Simulation summary

Calculations on nitrogen incorporated on the sulfur sublattice in PdSeS (P2_1/c) (on 1 of 8 sublattice sites) with B3LYP yield a calculated largest energy gap near the Fermi level of 1.001 eV, a calculated E_gap (HOMO-LUMO) of 1.001 eV, a net magnetic moment of the simulation cell (spin only) of 1 μ_B and a highest spin moment of any atom of 0.383 μ_B. Experimentally, undoped PdSeS (alloy, Pbca) has a band gap of 0.65 eV.
With HSE06@PBE, we obtain for Sn3GeSi2N8 (Pm) a calculated largest energy gap near the Fermi level of 2.494 eV and a calculated E_gap (HOMO-LUMO) of 2.494 eV.